| compound | space group | case | experiment | method | remark | result |
|---|---|---|---|---|---|---|
| CdInSbSe | R3m | - | - | HSE06 hybrid DFT | - | calculated smallest direct gap 0.417 eV |
| S2Sc2Se | Immm | -1% uniaxial strain along [001] | - | M06 | - | calculated smallest direct gap 3.208 eV |
| As5Ga2In3 | R3m | +3% biaxial strain in the (0001) plane, other dimensions held | - | HSE06 hybrid DFT | - | calculated smallest direct gap 0.254 eV |
| AgCsO2 | C2/c | on the lattice of RbAgO2 | - | r2SCANh | - | calculated smallest direct gap 2.595 eV |
| SrLa2Se4 | Fd-3m | - | - | MN15 | - | calculated smallest direct gap 4.356 eV |
| rock salt InN | - | +4.5% shear strain between [110] and [001] | unstrained InN (P63mc): band gap = 0.7 eV (300 K, direct) | r2SCAN+D3(BJ) | - | calculated smallest direct gap 1.168 eV |
| Nb2O6Sn | C2/c | -1.2% uniaxial strain along [100] | - | DD-RSH-CAM | - | calculated smallest direct gap 2.962 eV |
| CH4 | I-43m | at 1 GPa | - | DD-r2SCANH | - | calculated smallest direct gap 12.70 eV |
| As2GaIn3P2 | Amm2 | - | - | DFT (PBEsol) | doubtful: the gap is so narrow that the bands may be crossed or inverted | calculated smallest direct gap 0.020 eV |
| O6RuTaV | P4_2nm | - | - | HSE06 hybrid DFT | doubtful | calculated smallest direct gap 1.079 eV; largest spin moment on one atom 0.956 μB |
| 1T-HfS2 | - | at 2 GPa | - | r2SCAN+D3(BJ) | - | calculated smallest direct gap 2.106 eV |
| Hf2Se8SnZr | P3m1 | +1.2% shear strain between [11-20] and [0001] | - | M08-SO | - | calculated smallest direct gap 3.665 eV |
| BaBeO4Sn | Cm | - | - | HLE17 | - | calculated smallest direct gap 3.785 eV |
| cubic CdS | F-43m | +0.5% uniaxial strain along [001] | unstrained CdS (zincblende, F-43m): band gap = 2.4 eV (300 K, direct) | HSE06 hybrid DFT | - | calculated smallest direct gap 1.889 eV |
| β-ClIn | - | - | - | HSE06 hybrid DFT | - | calculated smallest direct gap 2.151 eV |
| AgAuBa2Lu2Se2Te4 | Amm2 | - | - | DFT (PBEsol) | - | calculated smallest direct gap 1.035 eV |
| MgZnO2 | P-4m2 | - | MgZnO2 (alloy, P63mc): band gap = 4.5 eV (film) | DFT-LDA | - | calculated smallest direct gap 1.933 eV |
| rhombohedral Al4C3 | - | -3% biaxial strain in the (10-10) plane, other dimensions held | - | optB86b-vdW | - | calculated smallest direct gap 1.900 eV |
| BGaP2 | P3m1 | +1% uniaxial strain along [1-100] | - | MS-PBEl | doubtful: the cell may not be fully relaxed | calculated smallest direct gap 1.379 eV |
| moganite (O2Si) | - | +3% biaxial strain in the (100) plane, other dimensions held | unstrained O2Si (P42/mnm): optical gap = 8.75 eV (single crystal, 290 K, optical absorption threshold) | HSE12s | - | calculated smallest direct gap 8.206 eV; energy relative to the unstrained cell 4.658 meV/atom; mean in-plane stress, positive in tension 2.150 GPa |
| Mg2P4PbSi | I-4 | - | - | HISS | - | calculated smallest direct gap 2.488 eV; hole mass (harmonic mean over directions) 0.361 m_e |
| As2F2HfO6 | P-3m1 | - | - | HSE06+D3 | - | calculated smallest direct gap 5.904 eV |
| Sn3ZnO4 | Amm2 | -3% biaxial strain in the (001) plane | - | DFT-LDA | - | calculated smallest direct gap 1.958 eV |
| ZrSnO4 | C2/c | - | - | MN15 | - | calculated smallest direct gap 7.047 eV |